Simulation summary

Calculations on β-krypton(II) fluoride with DD-PBE0 yield a calculated minimum direct band gap of 7.574 eV.
Calculations on chalcopyrite copper aluminium disulphide ((110) in-plane biaxial strain of +1.5%) with DFT-r2SCAN (remark: without LO-TO splitting) yield a highest-frequency Γ mode without LO–TO splitting of 432 cm⁻¹. In experiments on unstrained CuAlS2 (I-42d), the highest zone-centre phonon is 446 cm⁻¹ (single crystal, 300 K, Raman scattering).
Calculations on MoP (space group Pnma) with PET-OMAD-S (machine-learned potential) (remark: without LO-TO splitting) yield a highest-frequency Γ mode without LO–TO splitting of 418 cm⁻¹. As measured, MoP (P-6m2) has a highest zone-centre phonon of 409 cm⁻¹ (single crystal, Raman at room temperature).
Calculations on rhombohedral KNbO3 (potassium metaniobate) (space group R-3) with DFT-r2SCAN yield a unit-cell edge length a of 5.456 Å, a lattice constant c of 17.69 Å, a volumetric mass density of 3.932 g/cm^3 and a nearest-neighbor distance averaged over all atoms of 2.056 Å. In the lab, KNbO3 (distorted perovskite, Amm2) shows a density of 4.62 g/cm³.